Simulation summary

| Compound | Symmetry | Case | Method | Remark | Result | measured |
|---|---|---|---|---|---|---|
| BCaN₃Sr₂ | P4/mmm | - | BEEF-vdW | - | volume 17 Å³/atom | - |
| Cd₃STe₂ | Imm2 | - | r²SCAN | - | hole mass (harmonic mean over directions) 0.234 m_e | - |
| Fe₅NiPt₄ | P4/mmm | - | PET-OMat-S (machine-learned potential) | - | lowest optical phonon at the zone centre (negative if imaginary) 51.77 cm⁻¹ | - |
| Mg₂Se₄Sn | Fd3̄m | (001) plane strained biaxially by +1.6%, remaining dimensions unchanged | GGA-PBEsol | - | energy relative to the unstrained cell 4.382 meV/atom; mean in-plane stress, positive in tension 1.826 GPa | - |
| C8H26Al2N4 | P-1 | at 3 GPa | rVV10 | - | mean electron mass 1.26 m_e | - |
| SrAg5 | F-43m | - | r²SCAN | - | volume 21 Å³/atom | SrAg5 (P6/mmm): volume 21.47 Å³/atom (diffraction) |
| Br₂CSe₄ | Pna2₁ | - | rVV10 | without LO-TO splitting | top optical phonon 831 cm-1 | - |
| Hf₄Se₆SnTe₄ | P3m1 | - | HSE | doubtful: it includes the strain energy of another functional's geometry | energy of formation -1.1 eV/atom | - |
| Au₂KP | I4̄2d | biaxially strained by -0.75% in the (001) plane | MGGAC | - | hole mass (harmonic mean over directions) 0.296 m_e | - |
| Bi₂CdSn | P4/mmm | - | GGA-PBEsol | - | volume 27 Å³/atom | - |
| F₃Ge₃O₄Sb | R3 | - | HSE | - | calculated smallest direct gap 4.325 eV | - |
| Co₂PdRu | P2₁/m | - | HSE | - | net moment 1.5 μB/atom | - |
| LaMn2GeSi | I4mm | - | WC | - | density of states within about 0.2 eV of the Fermi level 0.620 states/eV per atom; spin polarisation near the Fermi level -7.92 %; largest spin moment on one atom 1.835 μB; magnetocrystalline anisotropy (positive for an easy axis) 0.356 meV/atom; magnetocrystalline anisotropy per volume (positive for an easy axis) 3.363 MJ/m³; orbital moment of the most magnetic element 0.044 μB | - |
| Fe2As2O7 | P21/c | on the lattice of Fe2P2O7 | HSE | - | net moment 0.7 μB/atom | - |
| ordered W₀.₅Mo₀.₅Te₂ | Amm2 | - | DFT-LDA | - | mean electron mass 0.46 m_e | - |
| BaAg2Pd | Cmcm | - | r²SCAN | - | calculated band gap 0.0 eV | - |
| GdNbO4 | I41/a | +2.4% biaxial strain in the (001) plane | v2-sregTM | - | largest spin moment on one atom 6.794 μB | - |
| CaCoGe₂Ni | I4̄m2 | biaxially strained by -2% in the (001) plane | GGA-PBEsol | - | density of states within about 0.2 eV of the Fermi level 0.701 states/eV per atom; spin polarisation near the Fermi level 9.42 %; largest spin moment on one atom 0.302 μB; energy relative to the unstrained cell 5.389 meV/atom; mean in-plane stress, positive in tension -2.399 GPa | - |
| CoScTa | P4/nbm | - | r²SCAN | - | volume 17 Å³/atom | - |
| NbPtSe₆Sn | R3 | - | BEEF-vdW | - | volume 27 Å³/atom | - |
| 9R Li | R3̄m | - | MEAM (force field) | - | shear modulus (Hill average) 5.41 GPa; Young's modulus (Hill average) 14.33 GPa; Poisson's ratio (Hill average) 0.323; longitudinal speed of sound in a polycrystal 6.182 km/s; transverse speed of sound in a polycrystal 3.160 km/s; elastic Debye temperature 380.5 K | Li (Im-3m): Poisson's ratio 0.35 (298 K, Hill average of elastic constants measured by nanoindentation), longitudinal speed of sound 6030 m/s, transverse speed of sound 2820 m/s (at 12 MHz), Debye temperature 352 K; Li (bcc, Im-3m): Young's modulus 11.7 GPa; Li (β (bcc, A2), Im-3m): shear modulus 4.2 GPa |
| 2H-S₂Ta | - | biaxially strained by +1% in the (0001) plane | HSE06+D3(BJ) | - | density of states within about 0.2 eV of the Fermi level 0.623 states/eV per atom; energy relative to the unstrained cell 3.384 meV/atom; mean in-plane stress, positive in tension 2.916 GPa | - |
| Al₁₂CoPt₃ | P4/mmm | - | GGA-PBEsol | - | energy of formation -0.4 eV/atom | - |
| B₇N₅P₂ | I4̄m2 | - | r²SCAN | doubtful | hole mass (harmonic mean over directions) 0.411 m_e | - |
| InN₃ScY | Imm2 | uniaxial [001] strain of +0.75% | PET-OMat-S (machine-learned potential) | - | energy relative to the unstrained cell 0.565 meV/atom; uniaxial stress, positive in tension 1.861 GPa | - |
| Au₂Cu₂In₃ | C2/m | - | GGA-PBEsol | - | bulk modulus 102 GPa | - |
| SbScSe₃ | - | two-dimensional structure, in-plane ε_xx = ε_yy = -0.8% | r²SCAN | - | mean electron mass 0.26 m_e | - |
| Ba₂N₄Sc | I4/mmm | - | r²SCAN | - | density 4.957 g/cm³; mean distance to the nearest neighbour 2.323 Å; lattice constant a 4.275 Å; lattice constant c 13.77 Å; mean distance from the N site to its first shell of neighbours 2.134 Å | - |
| ScMnS3 | Pnma | - | GGA-PBEsol | - | net moment 0.7 μB/atom | - |
| BGaN₂ | R3m | - | r²SCAN | - | hole mass (harmonic mean over directions) 0.567 m_e; shear modulus (Hill average) 121.5 GPa; Young's modulus (Hill average) 313.8 GPa; elastic constant C11 368.7 GPa; elastic constant C12 209.3 GPa | - |
| Cl₆K₂Ta | Fm3̄m | - | r²SCAN+rVV10 | - | calculated band gap 0.0 eV | - |
| AsPRb₂Si | Ima2 | - | HSE12s | - | calculated band gap 1.7 eV | - |